First-principles data

At the PBE level, monoclinic GaIn3PSb3 (Cm) shows a near-Fermi-level density of states (DOS, window half-width ≈ 0.4 eV) of 0.090 states/eV per atom.

As measured, TaS2 (P-3m1) has a work function of 5.2 eV. At the r²SCAN+D3(BJ) level, an ultrathin sheet of 1T-TaS2 (P-3m1) (4-layer) shows a work function of 5.12 eV.

According to WC, tetragonal Fe2SrAs2 (I4/mmm) (remark: doubtful: it includes the strain energy of another functional's geometry) has a ΔH_f of -0.52 eV per atom.

At the r2SCAN level, the (11-20) surface of hexagonal NbTiN2 (P-6m2) (5.8 Å thick) shows a work function of 4.05 eV.